First-principles data

gallium nitride by SCAN -> polycrystalline shear modulus G 118 GPa, orientation-averaged Young's modulus 296 GPa, polycrystalline Poisson's ratio ν 0.257, elastic tensor component C11 373 GPa, elastic tensor component C12 142 GPa, elastic tensor component C13 94.9 GPa [measured: shear modulus = 123 GPa (isotropic average of measured elastic constants), Young's modulus = 294 GPa, Poisson's ratio = 0.18 (single crystal, 298 K), C11 = 390 GPa (298 K), C12 = 145 GPa (298 K), C13 = 106 GPa (wurtzite)]
cubic barium zirconate (Pm3̄m, No. 221) by rVV10 -> elastic tensor component C33 297 GPa, elastic tensor component C44 84.5 GPa, elastic tensor component C66 84.5 GPa